Formula	Symmetry	Case	Theory	Remark	Result	experimental value
magnetite (triiron tetraoxide)	Fd-3m	(001) biaxial strain, ε = -2.4%	PBE	not the ground state; doubtful	density of states within about 0.4 eV of the Fermi energy 1.055 states/eV per atom; strain energy 4.581 meV per atom	-
Ag2CuSn	Pmn21	-1.5% biaxial strain in the (001) plane, other dimensions held	PBEsol	-	density of states within about 0.2 eV of the Fermi energy 0.259 states/eV per atom; strain energy 6.010 meV per atom; half-trace of the in-plane stress tensor (compression negative) -3.979 GPa	-
rutile CrO2	P42/mnm	-0.8% biaxial strain in the (110) plane	PBEsol	-	lattice parameter a 4.390 Å; lattice constant c 2.871 Å; density 5.041 g cm⁻³; mean nearest-neighbour distance 1.879 Å; minimum first-shell coordination distance d_min of Cr 1.870 Å; maximum first-shell bond length around chromium 1.892 Å	unstrained CrO2 (rutile, P42/mnm): a = 4.421 Å; unstrained CrO2 (tetragonal, P42/mnm): density 4.89 g/cm³ (298 K)
Pt2SSe3	P3m1	+2.4% uniaxial strain along [11-20], other dimensions held	PBE+D3(BJ)	-	mean nearest-neighbour distance 2.488 Å; minimum first-shell coordination distance d_min of Pt 2.441 Å; maximum first-shell bond length around platinum 2.534 Å	-
Pd₂Ir₂GeSi₃	Pm	-	PBE	-	formation enthalpy -0.5 eV atom⁻¹	-
bismuth sulphide (Bi₂S₃)	-	isolated sheet	HSE06@PBE	-	calculated Eg (direct) 2.037 eV	-
HfIr₂TiO₈ (hafnium iridium titanium oxide)	Pm	8 GPa	PBEsol	-	density of states within about 0.4 eV of the Fermi energy 0.307 states/eV per atom	-
Sc3InN4	Pm-3m	-2.4% biaxial strain in the (001) plane, other dimensions held	WC	doubtful: the gap is so narrow that the bands may be inverted	hole effective mass mh* harmonically averaged over directions 0.513 mₑ	-
Al₂SeS	-	isolated sheet, +1% in-plane biaxial strain	PBEsol	without LO-TO splitting	maximum zone-center phonon frequency (no LO-TO splitting) 469 1/cm	-
Sn₃GeSe₄	Cm	-	SevenNet-0 (machine-learned potential)	doubtful: it includes the strain energy of another functional's geometry	formation enthalpy -0.3 eV atom⁻¹	-
intermetallic YZrPt₄	F-43m	15 GPa	LDA	-	density of states within about 0.2 eV of the Fermi energy 0.572 states/eV per atom	-
L12 In₃Y	-	-	PBEsol	-	density 7.553 g cm⁻³; mean nearest-neighbour distance 3.230 Å; lattice parameter a 4.567 Å; Y-site bond length averaged over the 12 nearest neighbours 3.230 Å	a = 4.594 Å (300 K, X-ray diffraction)
Cu₂InAlO₄ (copper indium aluminum oxide)	C2/m	-	PBEsol	-	conduction-band effective mass 0.53 mₑ	-
LaYPt₄Si₄ (lanthanum yttrium platinum silicide)	P4mm	-	PET-MAD-S 1.6 (machine-learned potential)	-	second-order elastic constant C44 56.63 GPa	-
KTlCr2F6	Fm-3m	+3% biaxial strain in the (001) plane	r2SCAN0	-	maximum local spin moment 3.789 μB	-
AuHO	Aem2	(100) biaxial strain, ε = -2.4%	r2SCAN+D3(BJ)	-	hole effective mass mh* harmonically averaged over directions 0.421 mₑ; strain energy 3.609 meV per atom; half-trace of the in-plane stress tensor (compression negative) -1.790 GPa	-
Cs₃LuBr₆ (cesium lutetium bromide)	Fm-3m	1 GPa	r2SCAN	-	volume per atom 43 Å³ per atom	-
PbSiN₂	R3m	-	PET-MAD-S 1.6+D3(BJ) (machine-learned potential)	-	volume per atom 15 Å³ per atom	-
SiGe₃C₄	P-43m	(111) biaxial strain, ε = -3%	HSE06@PBE	-	calculated band gap Eg 2.3 eV	-
β-lutetium disilicate	-	uniaxial strain ∥ [100]: +1.2%	PET-OMat-S (machine-learned potential)	-	volume per atom 13 Å³ per atom	unstrained Lu2Si2O7 (C2/m): volume 12.51 Å³/atom (293 K, diffraction)
Cu3In5Sn3Sb	Amm2	-	PET-OMat-S (machine-learned potential)	without LO-TO splitting	maximum zone-center phonon frequency (no LO-TO splitting) 163 1/cm	-
MgCr4O8	F-43m	+1% biaxial strain in the (001) plane, other dimensions held	PET-OMat-S (machine-learned potential)	-	strain energy 1.700 meV per atom; half-trace of the in-plane stress tensor (compression negative) 2.369 GPa	-
silver(I) orthoborate (Ag₃BO₃)	R32	uniaxial strain ∥ [0001]: -2.4%	PBEsol	-	volume per atom 13 Å³ per atom	unstrained Ag3BO3 (R32): volume 13.59 Å³/atom (diffraction)
In₄As₃P	P-43m	(001) biaxial strain, ε = +0.8%	PBE	-	density 5.114 g cm⁻³; mean nearest-neighbour distance 2.639 Å; minimum first-shell coordination distance d_min of As 2.677 Å; maximum first-shell bond length around arsenic 2.678 Å; strain perpendicular to the (001) plane -0.926 %	-
yttrium(III) phosphide (YP)	Fm-3m	-	LDA	-	density of states within about 0.2 eV of the Fermi energy 0.118 states/eV per atom; Voigt–Reuss–Hill shear modulus 65.50 GPa; VRH Young's modulus 160.3 GPa; second-order elastic constant C11 236.7 GPa; second-order elastic constant C12 26.54 GPa; second-order elastic constant C44 47.26 GPa	-
In2GaAs3	P3m1	-	PET-MAD-S 1.6 (machine-learned potential)	-	Voigt–Reuss–Hill shear modulus 28.76 GPa; VRH Young's modulus 73.93 GPa; second-order elastic constant C11 99.19 GPa; second-order elastic constant C12 38.34 GPa; second-order elastic constant C13 31.66 GPa; second-order elastic constant C33 114.8 GPa	-
InAlSe2	Cm	+2% uniaxial strain along [100], other dimensions held	PBE	-	calculated Eg (direct) 1.125 eV	-
spinel manganous ferrite	-	-	LDA	-	magnetic moment per atom 0.7 μB per atom	saturation moment per atom 0.657 μB (spinel, 0 K)
TiMoSi4	F222	-	r2SCAN+rVV10	doubtful: it includes the strain energy of another functional's geometry	formation enthalpy -0.5 eV atom⁻¹	-
SnMgO₂ (tin magnesium oxide)	-	isolated sheet, uniaxial strain of +3% parallel to the shortest primitive vector	PBE	-	mean nearest-neighbour distance 2.063 Å; thickness d from the bottommost to the topmost atom 1.459 Å; minimum first-shell coordination distance d_min of Sn 2.259 Å; maximum first-shell bond length around tin 2.273 Å; in-plane strain perpendicular to the loading direction -2.051 %	-
Nb2W3C2N3	Pm	+2% biaxial strain in the (010) plane	LDA	-	volume per atom 11 Å³ per atom	-
rock-salt lead monotelluride	-	-	HSE06	-	calculated band gap Eg 1.0 eV	band gap 0.19 eV (rock salt, 4 K, earlier experiment)